Q: What does HSE06 give for TiRh7 in Fm-3m (-2% biaxial strain in the (110) plane)?
A: The calculated bandgap energy is 0.00 eV.

Q: What does optPBE-vdW give for CrMnSe4 in C2/m?
A: The ΔEf is -0.49 eV atom⁻¹.

Task: estimate the SevenNet-l3i5 (machine-learned potential) result for ordered Mg0.5Cd0.5Zn2Rh4Ge in I4/mmm.
Answer: G_VRH 39.36 GPa, Young's modulus (Voigt–Reuss–Hill average) 109.9 GPa, single-crystal elastic constant C11 216.9 GPa, single-crystal elastic constant C12 158.5 GPa, single-crystal elastic constant C13 167.5 GPa and single-crystal elastic constant C33 178.2 GPa

Task: estimate the LDA result for Ag2CdSe2SnTe2 in C2.
Answer: atomic volume 29.4 Å³/atom

Q: What does PET-OMat-S (machine-learned potential) give for Cs2I6NaV in P-3m1?
A: The ΔEf is -1.20 eV atom⁻¹.

Task: estimate the AM05 result for H8SeSr8Te3 in C2/m (remark: doubtful: it includes the strain energy of another functional's geometry).
Answer: ΔEf -1.15 eV atom⁻¹

Q: What does PBEsol give for ordered Cd0.6Mg0.4S0.2Se0.8 in R3m?
A: The ΔEf is -0.83 eV atom⁻¹.

Q: What does r²SCAN give for BCu2InSe4 in Ama2?
A: The ΔEf is -0.31 eV atom⁻¹.

Q: What does HSE06 give for Cu3BiSe4 in C2/m (remark: doubtful: it includes the strain energy of another functional's geometry)?
A: The ΔEf is -0.16 eV atom⁻¹.

Q: What does SOGGA give for ordered Ge0.2Sn0.8S1.4Se0.6 in P3m1 (remark: doubtful: the gap is so narrow that the bands may be crossed or inverted)?
A: The calculated lowest direct band-gap energy E_dir is 0.582 eV.

Q: What does r²SCAN+D3(BJ) give for CH2N4 in P1?
A: The me* is 1.94 m_0.

Q: What does TM give for BP6Sb5 in C2/m?
A: The ΔEf is 0.22 eV atom⁻¹.

Task: estimate the HSE06+D3(BJ) result for ordered SnS1.5Se0.5 in C2/m.
Answer: calculated bandgap energy 1.47 eV

Task: estimate the PBEsol result for Ba2IrO4 in P4/mmm.
Answer: atomic volume 18.5 Å³/atom

Q: What does MN15-L give for CdLi4N2 in C2/m (-2.4% biaxial strain in the (0001) plane)?
A: The calculated lowest direct band-gap energy E_dir is 1.640 eV.

Task: estimate the r²SCAN result for C5Ge4Si7 in Pm.
Answer: ΔEf 0.63 eV atom⁻¹

Task: estimate the OFR2 result for TiMo2Co in Imm2 (spins up-up-down-down).
Answer: density of states N(E) averaged over approximately EF ± 0.4 eV 0.849 states/eV per atom, largest atomic spin magnetic moment 1.284 μ_B and relative energy vs. the run started with all spins parallel -0.161 meV per Co atom

Task: estimate the LDA result for AgInTe3Zn in Cm.
Answer: ΔEf -0.16 eV atom⁻¹

Q: What does PET-MAD-S 1.6 (machine-learned potential) give for La4GeSi3 in Pmm2 (-1.5% biaxial strain in the (001) plane)?
A: The ΔE vs. the undeformed cell is 4.633 meV/atom and the mean biaxial stress (tension positive) is -1.950 GPa.

Task: estimate the HSE06 result for AlCr4W in F-43m.
Answer: density of states N(E) averaged over approximately EF ± 0.2 eV 0.381 states/eV per atom

Q: What does PBEsol give for ordered Ba0.5Sr0.5ZrO3 in Imm2 (-1% uniaxial strain along [100])?
A: The ΔE vs. the undeformed cell is 1.089 meV/atom and the longitudinal stress in uniaxial tension (+) or compression (−) is -2.264 GPa.

Q: What does PET-OMat-S (machine-learned potential) give for Au4In7Rh2Sn in Pm?
A: The lowest q = 0 optical phonon frequency ν_opt (minus sign if imaginary) is 33.63 cm^-1.

Task: estimate the PBEsol result for Ca2CoPt3 in C2/m.
Answer: density of states N(E) averaged over approximately EF ± 0.4 eV 0.785 states/eV per atom, G_VRH 66.10 GPa, Young's modulus (Voigt–Reuss–Hill average) 170.7 GPa, largest atomic spin magnetic moment 1.387 μ_B, VRH Poisson's ratio 0.291 and polycrystalline longitudinal sound velocity 4.408 km/s

Task: estimate the PBEsol+DMFT result for GeNb2Se2 in R-3m (-3.6% uniaxial strain along [1-100]).
Answer: largest long-lived d-shell local moment in the paramagnetic state 0.110 μ_B, max. d-shell μ_inst 1.730 μ_B and effective mass enhancement 1.116

As measured, La2NiO4 (Cmce) has a = 5.462, b = 12.561, c = 5.497 Å (diffraction, on the paper's own axes). As measured, La2NiO4 (Fmmm) at ambient pressure has a density of 7.02 g/cm³ (powder, 298 K, from literature cell parameters, X-ray density).
Q: What does PBEsol give for La2NiO4 in Cmce (at 2.5 GPa)?
A: The a-axis lattice constant is 5.289 Å, the b is 12.72 Å, the c-axis lattice parameter is 5.294 Å, the crystallographic density Dx is 7.468 g/cm3, the mean nearest-neighbour distance is 2.122 Å and the minimum first-shell coordination distance d_min of O is 1.871 Å.

Task: estimate the r²SCAN result for Co5W in Cmmm (+2.4% biaxial strain in the (001) plane).
Answer: magnetization M 0.97 Bohr magnetons per atom

Task: estimate the TM result for Pt2Se6Zr in C2/m (+2.4% biaxial strain in the (001) plane, other dimensions held).
Answer: directional harmonic mean hole mass ⟨1/mh*⟩⁻¹ 0.578 m_0

Task: estimate the rSCAN result for Cd3SnTe4 in Pm-3m.
Answer: density of states N(E) averaged over approximately EF ± 0.2 eV 0.176 states/eV per atom

Task: estimate the HSE12s result for rambergite (manganese sulfide) (at 1.5 GPa) (remark: not the ground state).
Answer: magnetization M 2.50 Bohr magnetons per atom

Q: What does LDA give for Nb3O8Ti in P-3m1?
A: The density of states N(E) averaged over approximately EF ± 0.4 eV is 0.798 states/eV per atom, the largest atomic spin magnetic moment is 0.000 μ_B and the spin polarization P close to the Fermi level is 16.77 %.

Q: What does PBEsol give for PdIn in Pm-3m (+1.2% biaxial strain in the (110) plane)?
A: The reflectivity R(λ = 589 nm) is 49.71 %, the index of refraction n for 589 nm light is 1.824, the optical extinction coefficient at a wavelength of 589 nm is 2.556, the index of refraction n for 193 nm light is 1.401 and the optical extinction coefficient at a wavelength of 193 nm is 2.231.

Task: estimate the r²SCAN result for MnPdN2 in I-42d (-1.2% uniaxial strain along [100]).
Answer: atomic volume 11.1 Å³/atom